Formula	Symmetry	Functional	Mean atomic volume [Å³ per atom]	experimental value
tetragonal HgCu2I4	-	r2SCAN+D3(BJ)	32.3	volume = 32.45 Å³/atom (diffraction)
Cs3RbK2Au3Cl3	Cm	SCAN+rVV10	38.6	-